Compound, Space group, Case, Method, Remark, E_form [eV per atom], observed
Hf2O, "P-3m1, No. 164", -, SevenNet-l3i5 (machine-learned potential), -, -1.73, -
KAg3HgC6N6, "P312, No. 149", -, SevenNet-0 (machine-learned potential), -, 0.27, -
CrRh3, "Pmmn, No. 59", -, TM, doubtful: it includes the strain energy of another functional's geometry, -0.07, -
LaGaAsBi, "C2221, No. 20", -, WC, doubtful: it includes the strain energy of another functional's geometry, -0.71, -
Sn2Zn3Te2O3, P1, -, HSE06, -, -0.83, -
InSe, P63/mmc, started as wurtzite, RPA@r2SCAN, -, -0.35, InSe (R3m): formation enthalpy -118 kJ/mol (at 298 K)
Ti2Rh2Co2ZnAl, Imma, -, LDA, doubtful: it includes the strain energy of another functional's geometry, -0.71, -
MgYRh2Si2, "P-3m1, No. 164", -, MS0, -, -0.82, -
Fe3Pt2, "P63/mmc, No. 194", -, PBEsol, -, 0.43, -
Pb4Se5S, "C2/m, No. 12", -, LDA, doubtful: it includes the strain energy of another functional's geometry, -0.30, -
Ba2LuBiO6, "C2/m, No. 12", -, PBEsol, -, -2.48, -
La3S4, R-3m, -, PET-MAD-S 1.6 (machine-learned potential), doubtful: it includes the strain energy of another functional's geometry, -2.39, La3S4 (I-43d): formation enthalpy -401 kcal/mol (298 K)
Hf2Al, "Cmcm, No. 63", -, MS-PBEl, -, -0.25, -
WGe2, "P6222, No. 180", -, HSE06, doubtful: it includes the strain energy of another functional's geometry, 0.16, -
Mg6Co2Ag, "P-3m1, No. 164", -, LDA, doubtful: it includes the strain energy of another functional's geometry, 0.14, -
CaSnCd2O4, P1, -, HSE06, doubtful: it includes the strain energy of another functional's geometry, -1.53, -
Ag2ScAlSTe3, "P1, No. 1", -, LDA, doubtful: it includes the strain energy of another functional's geometry, -0.51, -
Co2Pd3Mn4, "C2/m, No. 12", -, PET-OMat-S (machine-learned potential), -, 0.03, -
Co2Ir3NiAl6, Pm, -, PBEsol, -, -0.78, -
Pt5Al3, "Cmmm, No. 65", -, MACE-MPA-0 (machine-learned potential), -, -0.91, Pt5Al3 (Pbam): formation enthalpy -704 kJ/mol (quoted from the de Boer and Pretorius compilations)
Sr4Tl2Ge2BiAs, Pm, -, WC, doubtful: it includes the strain energy of another functional's geometry, -0.63, -
CsNaInBi, "R3m, No. 160", -, optB86b-vdW, doubtful: it includes the strain energy of another functional's geometry, -0.28, -
Y3MnAl3Pb2, "P-62m, No. 189", -, AM05, doubtful: it includes the strain energy of another functional's geometry, -0.38, -
VCuIn2, "P4/mmm, No. 123", -, LDA, doubtful: it includes the strain energy of another functional's geometry, 0.11, -